DFT results

Crystal, Space group, System, Theory, Remark, ω_max(Γ) [1/cm], measured
wurtzite ZnO, P63mc, "+2.4% uniaxial strain along [0001], other dimensions held", DFT-r2SCAN, without LO-TO splitting, 531, "ZnO (P63mc): highest zone-centre phonon = 552 cm⁻¹ (the silent B1 mode, at 10 K, by inelastic neutron scattering, on a single crystal)"
hexagonal tungsten carbide, #194, -, DFT-PBE, without LO-TO splitting, 692, -
alpha-germanium telluride, #160, (0001) in-plane biaxial strain of +1.5%, DFT-PBE, without LO-TO splitting, 129, "unstrained GeTe (rhombohedral, R3m): highest zone-centre phonon = 122 cm⁻¹ (A1 mode, Raman)"
zinc-blende tantalum carbide, -, -, DFT-PBE, without LO-TO splitting, 623, -